Calculated properties

## FePt in Pm-3m
AM05 results
remark: not the ground state
magnetic moment per atom: 1.72 Bohr magnetons per atom
expt.: FePt (P4/mmm): saturation moment per atom = 1.7 μB (magnetization)

## Na2VAlO4 in C2/m, ferromagnetic (010) sheets with alternating magnetization
DFT-PBE results
density ρ: 3.816 g cm⁻³
avg. NN distance r_NN: 2.072 Å

## Zr3TaC4 in Pm-3m
PW91 results
N(E) within ~0.2 eV of E_F: 0.204 states/eV per atom

## BiRuO3 in R3c, under uniaxial strain of -0.75% in the [0001] direction
DFT-PBE results
volume per atom: 12.3 Å³ per atom

## Sn2SiGe7C10 in C2, +2.25% shear strain between [100] and [001]
DFT (r2SCAN) results
average electron effective mass: 0.34 mₑ

## WS2 in P6_3/mmc, under uniaxial strain of +4.5% in the [1-100] direction
PET-OMat-S+D3(BJ) (machine-learned potential) results
strain-induced change in total energy: 22.79 meV/atom
σ (uniaxial, tension positive): 9.030 GPa

## Li2RhNi2C2 in Pbam
DFT-PBE results
magnetic moment per atom: 0.00 Bohr magnetons per atom

## Ta2S5 in P2/m
DFT-PBE results
calculated bandgap: 0.00 eV

## ZrSnSe4, 2D form
PET-OMat-S+D3(BJ) (machine-learned potential) results
frequency of the lowest Γ-point optical mode (negative values denote imaginary frequencies): 20.21 cm^-1

## TiHf2Si6 in C222
PET-OMAD-S (machine-learned potential) results
Hill shear modulus: 83.96 GPa
polycrystalline Young's modulus (Hill): 208.6 GPa
ν_H: 0.242
longitudinal wave speed c_L in a polycrystal: 5.952 km/s
speed of sound (shear waves, polycrystal): 3.472 km/s
Debye temperature Θ_D from the average sound velocity: 463.0 K

## Pt2ZnAg in P4/mmm
DFT-PBEsol results
bulk modulus B: 197 GPa

## MnFeNi6 in P4/mmm, -0.5% (001) biaxial strain
PET-OMat-S (machine-learned potential) results
volume per atom: 11.1 Å³ per atom

## Li2MgSi2O6 in R-3
rigid-ion Morse (force field) results
remark: without LO-TO splitting
highest phonon wavenumber at q = 0 (without LO–TO splitting): 886 cm^-1

## rock-salt ZrN in Fm-3m
PET-OMAD-S (machine-learned potential) results
volume per atom: 11.8 Å³ per atom
expt.: volume = 11.99 Å³/atom (diffraction)

## Mn2PtNi5 in Cmmm
DFT-PBEsol results
volume per atom: 11.5 Å³ per atom

## cubic K2SnCl6 in Fm-3m
DFT-PBE results
calculated bandgap: 2.45 eV